| Compound | Symmetry | System | observed | Theory | Remark | Theoretical minimum direct band gap [eV] |
|---|---|---|---|---|---|---|
| Cd3O4Zn | #12 | (010) surface plane, 4.9 Å slab | bulk Cd3O4Zn (alloy, Fm-3m): optical gap = 2.8 eV | r2SCAN0+D4 | doubtful: the step to a band edge, which was taken from another method's bands, may not hold here | 1.186 |
| beta-OPb | - | 2D sheet, 2-layer slab | bulk OPb (P4/nmm): smallest direct gap = 2.84 eV (300 K, optical absorption) | r2SCAN+rVV10 | - | 2.959 |
| alpha-GeS | - | - | smallest direct gap = 1.7 eV (single crystal, 20 K, photoreflectance) | optB86b-vdW | - | 1.332 |
| GaNbO4 | #65 | (010) surface plane, 6.7 Å slab | - | r²SCAN | - | 3.381 |
| Si2GeSn | P3m1 | (11-20) surface, 8.1 Å film, hydrogen-capped | - | r²SCAN | - | 2.100 |
| AsIn2P | #122 | (110) surface plane, 4.2 Å slab | - | HSE06@PBE | - | 2.331 |
| AlAs2Ga3P2 | #8 | - | - | GGA-PBE | - | 1.222 |
| galena (PbS) | #225 | - | smallest direct gap = 0.41 eV (rocksalt, 300 K, direct) | MS2 | - | 0.322 |
| HgS2Zn | #160 | (11-20) surface plane, 7.9 Å slab | - | HSE06@PBE | - | 2.379 |
| B3 MgSe | - | - | band gap = 4.0 eV (zincblende) | HSE06@PBE | - | 3.556 |
| CdHgSSe | #156 | - | - | HSE06+D3(BJ) | - | 0.717 |
| GaN3Sc2 | #164 | - | - | PW91 | - | 2.014 |
| InN4ScY2 | #99 | (110) surface plane, 7.1 Å slab | - | SCAN | - | 1.306 |
| monoclinic Ge2In2O7 | - | - | band gap = 4.43 eV | HSE06@PBE | - | 3.768 |
| CdCl6Ti | #5 | - | - | HSEsol | - | 3.183 |
| SSn2Te | #166 | (11-20) surface plane, 4.3 Å slab | - | SCAN | - | 1.520 |
| AlGa4Sb5 | #160 | (11-20) surface plane, 4.3 Å slab | Al0.2Ga0.8Sb (alloy, F-43m): band gap = 0.94 eV (300 K, cast ingot, p-type 8.6e17 to 2.8e18 cm-3, optical) | GGA-PBE | - | 1.418 |
| As2GaIn | #8 | (010) surface plane, 6.2 Å slab | Ga0.5In0.5As (alloy, F-43m): band gap = 0.72 eV (polycrystal, 300 K, direct, n = 5e16 to 2.5e18 cm-3, photoconductivity) | GGA-PBE | - | 0.717 |
| 4H-CSi | #186 | - | CSi (cubic, F-43m): smallest direct gap = 6.0 eV (300 K) | HSE06@PBE | - | 4.405 |
| CrO6Te | #6 | 2D sheet, 1 layer thick | - | GGA-PBE | - | 1.148 |
| alpha-AlLiO2 | - | (11-20) surface plane, 8.5 Å slab | - | HSE06@PBE | - | 5.176 |
| HfZrO4 | P21 | (001) surface, 10.4 Å film | - | GGA-PBEsol | doubtful | 3.102 |
| HfSe8Sn3 | #164 | 2D sheet, 3-layer slab | - | HSE06@PBE | - | 0.938 |
| tetragonal rutile O2Sn | - | (110) surface plane, 13.5 Å slab | bulk O2Sn (P42/mnm): band gap = 3.6 eV (0 K) | HSE06@PBE | - | 2.482 |
| AlAs2In4P3 | #8 | - | - | HSE06@PBE | - | 1.315 |
| Si2Sn | #44 | - | - | GGA-PBEsol | - | 0.594 |
| corundum-type In2O3 | #167 | (0001) surface plane, 9.7 Å slab | bulk In2O3 (Ia-3): optical gap = 3.7 eV (roughly, the onset of strong absorption, above a weak onset, at an unstated temperature) | r²SCAN | - | 1.963 |
| Ga3AlN4 | Cm | (010) surface, 6.3 Å film | Ga3AlN4 (alloy, P63mc): band gap = 3.95 eV (film, 106 nm, 300 K, spectroscopic ellipsometry) | HSE06@PBE | - | 3.332 |
| SSeSn | #74 | (110) surface plane, 8.0 Å slab | - | HSE06@PBE | - | 1.487 |
| BrClCuLi | #156 | (11-20) surface plane, 15.5 Å slab | - | HSE | - | 3.589 |
| zinc-blende GaBi | F-43m | (110) surface, 4.6 Å film | - | PBE+D3(BJ) | - | 1.032 |
| α-quartz SiO2 | P3121 | - | SiO2 (P42/mnm): optical gap = 8.75 eV (single crystal, 290 K, optical absorption threshold) | r²SCAN | - | 6.887 |